Simulation summary

GW (G0W0 from PBE) predicts that SnGe3Se3Te (space group Pm) (ε_biax = +2.4% in the (001) plane) has a calculated smallest valence-to-conduction band gap at the same k-point of 1.067 eV.
TPSS predicts that NaAlSiS4 (space group I-4) has a calculated smallest valence-to-conduction band gap at the same k-point of 4.301 eV.
HSEsol predicts that CSe2 (space group P42/mnm) (+0.75% shear strain between [110] and [001]) has a calculated smallest valence-to-conduction band gap at the same k-point of 3.213 eV.
optB88-vdW gives skippenite (Bi2Se2Te) (space group R-3m) (ε_biax = +4.5% in the (11-20) plane) a calculated smallest valence-to-conduction band gap at the same k-point of 0.859 eV. As measured, unstrained Bi2Se2Te (alloy, R-3m) has a band gap of 0.25 eV (ARPES at 10-80 K).
HSE03 predicts that LaScH2I4 (space group C2/m) has a calculated smallest valence-to-conduction band gap at the same k-point of 3.095 eV and a hole effective mass (harmonic mean over directions) of 1.378 m0.
HSE06+D3(BJ) predicts that cubic NO2 has a calculated smallest valence-to-conduction band gap at the same k-point of 4.595 eV.
r2SCAN meta-GGA predicts that magnesium titanium fluoride (MgTiF6) (space group Fm-3m) has a calculated smallest valence-to-conduction band gap at the same k-point of 5.144 eV.
HSE06+D3 predicts that C2Cl4N3P (space group Cmcm) has a calculated smallest valence-to-conduction band gap at the same k-point of 4.968 eV and a hole effective mass (harmonic mean over directions) of 1.827 m0.
WC gives barium strontium oxide (BaSrO2) (space group P-6m2) (-2% [11-20] uniaxial strain) a calculated smallest valence-to-conduction band gap at the same k-point of 2.802 eV.
DFT (PBEsol) gives calcium lead telluride (CaPb2Te3) (space group P-3m1) a calculated smallest valence-to-conduction band gap at the same k-point of 1.002 eV.
DFT (PBEsol) predicts that Na2Ta2Se3S (space group P3m1) (ε_biax = -2% in the (0001) plane) has a calculated smallest valence-to-conduction band gap at the same k-point of 1.203 eV.
HSE06+D3 predicts that magnesium cadmium iodide (Mg2CdI6) (space group C2/m) (at 4 gigapascals) has a calculated smallest valence-to-conduction band gap at the same k-point of 3.300 eV and a hole effective mass (harmonic mean over directions) of 0.753 m0.